DFT results

Compound	Space group	System	Theory	Remark	Result	experiment
cubic ordered AlAs$_{0.75}$P$_{0.25}$	P$\bar{4}$3m	-	PBEsol	doubtful	total (electronic + ionic) dielectric constant 11	-
β-AgI	P6$_3$mc	-	PBEsol	-	average volume per atom 34 A^3/atom	volume = 34.03 Å³/atom (diffraction)
tetragonal B$_2$NP	P$\bar{4}$m2	-	PET-OMAD-S (machine-learned potential)	-	c$_{44}$ 229.1 GPa; Voigt-Reuss-Hill Poisson ratio ν$_{VRH}$ 0.172; theoretical Vickers hardness (H$_v$, empirical model) 28.35 GPa; longitudinal sound velocity v$_l$ (polycrystalline) 12.18 km s⁻¹; v$_t$ (polycrystal) 7.667 km s⁻¹; Debye temperature from elastic constants 1224 K	-
rock-salt ScSb	-	at 1.5 GPa	MACE-MPA-0 (machine-learned potential)	-	average volume per atom 25 A^3/atom	ScSb (Fm-3m) at ambient pressure: volume = 25.14 Å³/atom (diffraction)
InBP2	P-4m2	-	PBEsol	-	Voigt–Reuss–Hill shear modulus 55.70 GPa; aggregate Young's modulus Y (VRH) 141.1 GPa; c$_{11}$ 177.4 GPa; c$_{12}$ 39.29 GPa; c$_{13}$ 70.24 GPa; c$_{33}$ 201.3 GPa	-
L12 Pd$_3$Lu	-	-	rev-vdW-DF2	-	density of states within about 0.2 eV of the Fermi energy 0.620 states/eV per atom; Fermi velocity averaged over the Fermi surface 3.988 10⁵ m/s; Voigt–Reuss–Hill shear modulus 66.21 GPa; aggregate Young's modulus Y (VRH) 173.4 GPa; c$_{11}$ 212.8 GPa; c$_{12}$ 121.3 GPa	-
hexagonal diamond Si	-	+2.4% uniaxial strain along [11-20]	PET-OMAD-S (machine-learned potential)	-	E$_{strained}$ − E$_{unstrained}$ 4.222 meV per atom; uniaxial stress (tension positive) 2.810 GPa	-
tetragonal BaCdF$_4$	P4/mmm	-	PBEsol	doubtful	harmonic average of the effective mass of holes over crystal directions 1.908 mₑ	-